Crystal  Space group  System  experiment  Functional  Remark  Result
CrMoN₂ (chromium molybdenum nitride)  P3m1  P3m1 order with 12% unlike pairs  -  PBEsol  doubtful  density of states within about 0.4 eV of the Fermi level 0.589 states/eV per atom
intermetallic NiFe  R-3m  +1% uniaxial strain along [11-20]  unstrained NiFe (P4/mmm): volume 11.49 Å³/atom (diffraction)  PBEsol  -  volume 10.8 Å³ per atom
Mo₂STe₇W₂  Pm  +2% uniaxial strain along [100]  -  rev-vdW-DF2  doubtful  hole mass (harmonic mean over directions) 1.911 m_e
AlGa₂NP₂  P3m1  -  -  MACE-MPA-0 (machine-learned potential)  -  elastic constant C44 35.71 GPa
intermetallic Pt₂Cu₃Al₅  P4/mmm  -  -  r2SCAN  -  volume 13.6 Å³ per atom
Sc₂GaAlO₆ (scandium gallium aluminum oxide)  R3  on the lattice of Sc2InAlO6  -  r2SCAN  -  shear modulus (Hill average) 66.26 GPa; Young's modulus (Hill average) 169.1 GPa; elastic constant C11 276.3 GPa; elastic constant C12 115.7 GPa; elastic constant C13 43.87 GPa
CoAg2Cu5  P3m1  -2.25% uniaxial strain along [1-100]  -  EAM (force field)  -  energy relative to the unstrained cell 1.342 meV/atom; uniaxial stress, positive in tension -1.323 GPa
ordered CdS₀.₅Te₀.₅  R3m  -  -  PBEsol  -  computed band gap 0.00 eV
GeSn₅  P3m1  -3% uniaxial strain along [0001]  -  GFN1-xTB (tight binding)  -  volume 32.0 Å³ per atom
Nb2MoN3  P-6m2  -  -  PBE  -  density of states within about 0.4 eV of the Fermi level 0.362 states/eV per atom
rock-salt indium(III) nitride  -  -  InN (F-43m): highest zone-centre phonon 457 cm⁻¹ (film, Raman scattering)  r2SCAN  without LO-TO splitting  highest zone-center phonon 284 cm⁻¹
LaYAl2O6  P4/mmm  -0.8% uniaxial strain along [001]  -  SevenNet-l3i5 (machine-learned potential)  without LO-TO splitting  highest zone-center phonon 742 cm⁻¹